DFT results

OFR2 gives Heusler MnCo2Si (space group Fm-3m) a net spin moment of 1.2 μB/atom. When it is measured, the saturation moment per atom is 1.275 μB (L2_1 full Heusler).